Simulation summary

WC run on CsAgC2 in No. 131 finished: computed energy band gap = 2.47 eV
PBEsol run on YMn3Al3GaO12 in No. 148, collinear up-up-down state finished: mean nearest-neighbour (NN) spacing = 1.928 Å
PBEsol run on InGaAlSb3 in No. 8, [001] axis strained uniaxially by +3% finished: wavenumber of the lowest-lying optical phonon at the Brillouin zone centre (negative if imaginary) = 44.41 cm-1
r2SCAN run on Hg2SSe in No. 160, R3m site ordering, fraction of unlike pairs = 50% finished: energy measured from that of the R3m ordering with an unlike-pair fraction of 25% = 0.196 meV atom⁻¹
rev-vdW-DF2 run on ZrV3S5Te3 in P3m1 (remark: doubtful) finished: volume per atom = 20.9 Å³/atom
PBEsol+SOC run on CaMn2Bi2 in No. 164 (remark: not the ground state) finished: electronic density of states near the Fermi level (within about 0.2 eV) = 1.161 states/eV per atom, largest local spin magnetic moment μ_spin = 3.867 μ_B, largest orbital moment magnitude on any atom = 0.078 μ_B; vs measured: ordered moment 3.85 μB (trigonal CaAl2Si2-type, for Mn, neutron diffraction)
PBEsol+SOC run on EuPt4Ag in F-43m (remark: not the ground state) finished: net magnetic moment μ = 1.09 μ_B/atom
LDA run on Fe3Cu in No. 25 (remark: doubtful) finished: volume per atom = 10.1 Å³/atom
PET-OMat-S (machine-learned potential) run on Ni3Ga in No. 139 finished: volume per atom = 11.4 Å³/atom
PET-OMat-S (machine-learned potential) run on Lu2FeGaC in P4/mmm finished: volume per atom = 16.8 Å³/atom
PBEsol+SOC run on FrCrSe2 in No. 166 finished: net magnetic moment μ = 0.75 μ_B/atom
BEEF-vdW run on Ti2WAl2 in No. 12 finished: volume per atom = 16.1 Å³/atom